C4H14Ga2N2Se5 (C2/c): theory against experiment

Volume. Measurements give 13.22 Å³/atom (293 K, diffraction). Calculations give 12.94 Å³/atom with r2SCAN+rVV10.